Computed values

Al3 La1 O12 Sr3 Ta1 [Amm2, no. 38], Ga_Al defect (site 2 of 2), 1-in-6 replacement by r2SCAN meta-GGA → density of states within about 0.4 eV of the Fermi level 0.437 states/eV per atom
Hf5 N5 Zr1 [C2/m, no. 12], V_Hf× defect (site 3 of 3), pure-element reservoirs, 33-atom supercell by r2SCAN meta-GGA → defect formation energy 2.71 eV
Ti2Si3Ge [C2] by PET-MAD-S 1.6 (machine-learned potential) → volume 14.3 Å³/atom
Au4 Cr1 Pd4 (110) surface [I4/mmm, no. 139], 11.9 Å thin film by r2SCAN meta-GGA (remark: not the ground state) → net moment 0.42 μB/atom
Bi2 Ca1 O4 (110) surface [C2/m, no. 12], 13.3 Å thin film by DFT (PBEsol) → surface energy 0.64 J/m2
niobium(IV) sulfide (NbS₂) [P6̄m2, no. 187], freestanding sheet, 4 layers thick by HSE06+D3(BJ) → computed band gap 0.00 eV; vs measured: bulk NbS2 (P63/mmc): band gap = 0 eV (a metal, no gap)
Mg3 Se2 Te1 [Cc, no. 9] by SOGGA11-X → computed widest gap near the Fermi level 5.081 eV, computed gap between filled and empty levels 5.081 eV
Gd1 Mn1 Si1 [P4/nmm, no. 129] by DFT (PBEsol) → lattice constant a 3.904 Å, lattice constant c 7.059 Å; vs measured: a = 4.009, c = 7.183 Å (PbFCl type)
LaNbPO [P4/nmm] by mBEEF → density of states within about 0.4 eV of the Fermi level 0.383 states/eV per atom
Bi2 Sb2 Se3 Te3, freestanding sheet by DFT (PBEsol) → energy of mixing from BiSbTe3 and BiSbSe3 as such sheets 15.64 meV/atom
Ir3 Ni1 [P4/mmm, no. 123] by PET-OMat-S (machine-learned potential) → shear modulus (Hill average) 168.7 GPa, Young's modulus (Hill average) 424.7 GPa, elastic constant C11 547.4 GPa, elastic constant C12 155.1 GPa, elastic constant C13 212.0 GPa, elastic constant C33 403.0 GPa
Ge2 Mg2 Rh3 [R3̄m, no. 166] by r2SCAN meta-GGA → energy of formation -0.57 eV/atom
Fr1 Sc1 Se2 (112̄0) surface [P6₃/mmc, no. 194], 10.0 Å thin film by N12-SX → computed smallest direct gap 2.366 eV
Ga1 Pt1 Sr1 [P6̄m2, no. 187] by DFT (PBEsol) → elastic constant C13 43.50 GPa, elastic constant C33 62.52 GPa, elastic constant C44 24.08 GPa, Poisson's ratio (Hill average) 0.369, longitudinal speed of sound in a polycrystal 3.352 km/s, transverse speed of sound in a polycrystal 1.525 km/s
C2 Ge1 Si8 Sn5 [Amm2, no. 38] by PET-OMAD-S (machine-learned potential) → volume 20.9 Å³/atom
Ti3Ta2NbGe4 [Amm2] by r2SCAN meta-GGA → energy of formation -0.62 eV/atom